Calculated properties

* HfZrIr2As2 (space group P-4m2): PBEsol+U average volume per atom 18.7 Å^3/atom
* Zr3Ti3Sn2Si (space group #189): DFT-r2SCAN average volume per atom 19.8 Å^3/atom
* LaYAuZn (space group #216): DFT-HSE06 average volume per atom 25.2 Å^3/atom
* Hf3Al2B4 (space group #155), -0.8% [1-100] uniaxial strain: DFT (LDA) average volume per atom 11.9 Å^3/atom
* FeNi2Te4 (space group #12), 10 GPa: rev-vdW-DF2 average volume per atom 18.2 Å^3/atom
* InFeF6 (space group #2), -1% [11-20] uniaxial strain: SevenNet-l3i5 (machine-learned potential) average volume per atom 15.0 Å^3/atom
* Cu2Al3 (space group #164): EAM (force field) average volume per atom 16.0 Å^3/atom
* La2Rh4Zn5In (space group Cmmm): DFT-HSE06 average volume per atom 18.4 Å^3/atom
* Zr3Bi (space group P63/mmc): TPSS average volume per atom 22.7 Å^3/atom
* BeHg3Te4 (space group #115): DFT-r2SCAN average volume per atom 31.9 Å^3/atom
* LiO (space group #187), 12 GPa: DFT-PBEsol average volume per atom 7.3 Å^3/atom [observed: LiO (P63/mmc) at ambient pressure: volume = 8.47 Å³/atom (diffraction)]
* TaSiGe (space group #153): DFT-r2SCAN average volume per atom 15.2 Å^3/atom
* Fr6Te2SeS (space group #143): r2SCAN+SOC average volume per atom 50.2 Å^3/atom
* Li3CaRu2Ga6 (space group #160): PET-OMat-S (machine-learned potential) average volume per atom 17.3 Å^3/atom
* PtAg3 (space group P4/mmm): DFT-PBEsol average volume per atom 16.1 Å^3/atom
* Ca4SiGeO8 (space group #22): DFT-r2SCAN average volume per atom 13.5 Å^3/atom
* Cd3HgS2Te2 (space group R3m): Stillinger-Weber (force field) average volume per atom 29.1 Å^3/atom
* Ga2S2Se (space group #109): DFT-r2SCAN average volume per atom 24.9 Å^3/atom
* LiSnSb (space group #156): rev-vdW-DF2 average volume per atom 27.2 Å^3/atom
* VNb (space group #65): DFT-PBEsol average volume per atom 15.3 Å^3/atom
* Pb4SeTe3 (space group #123), -1.5% isotropic strain within the (110) plane: MACE-MPA-0 (machine-learned potential) average volume per atom 33.3 Å^3/atom
* K3NaSe4O10 (space group #6): DFT-r2SCAN average volume per atom 18.2 Å^3/atom
* Sc4Te7Se (space group Cm): BEEF-vdW average volume per atom 27.1 Å^3/atom
* Pb2HfTiO6 (space group #44), 12 GPa: SevenNet-l3i5+D3(BJ) (machine-learned potential) average volume per atom 13.0 Å^3/atom